Calculated properties

Tl2SbBi (P4/mmm) (on the lattice of In2SbBi) was studied in PBE+D3(BJ) (remark: doubtful), where its electronic DOS in a window of about ±0.2 eV centered on the Fermi energy equals 0.478 states/eV per atom and its average Fermi velocity equals 5.617 10⁵ m/s.
TaTi (#141) was studied in PBE, where its electronic DOS in a window of about ±0.2 eV centered on the Fermi energy equals 1.713 states/eV per atom.
WC-type NbN was studied in RPBE, where its volume equals 11.1 Å^3/atom. In experiments on it, the volume is 10.44 Å³/atom (diffraction).
Within LDA, brucite-type H$_{2}$CoO$_{2}$ ((0001) biaxial strain, ε = +1.6%) (remark: doubtful: the average over energy may be far from the value at the Fermi level itself, and can even change the other way) is found to have an electronic DOS in a window of about ±0.2 eV centered on the Fermi energy of 0.973 states/eV per atom.
Within PBEsol, In2GaP3 (P3m1) (+1.5% uniaxial strain along [0001], other dimensions held) is found to have an effective mass of electrons of 0.05 m₀.
Within LDA, AlIrTh (#189) (using the ThIrGa cell parameters) is found to have an electronic DOS in a window of about ±0.2 eV centered on the Fermi energy of 0.634 states/eV per atom.
Within PBE, MoNbTe$_{3}$ (#11) (using the NbMoSe$_{3}$ cell parameters) is found to have a mean NN distance of 2.636 Å and an avg. 1NN shell distance (Te site) of 2.702 Å.
yellow InI$_{3}$ ((001) biaxial strain, ε = +3%) was studied in LDA, where its energy difference ΔE with respect to the unstrained lattice equals 3.517 meV per atom and its direction-averaged in-plane stress σ$_{ip}$ (positive for tension) equals 0.445 GPa.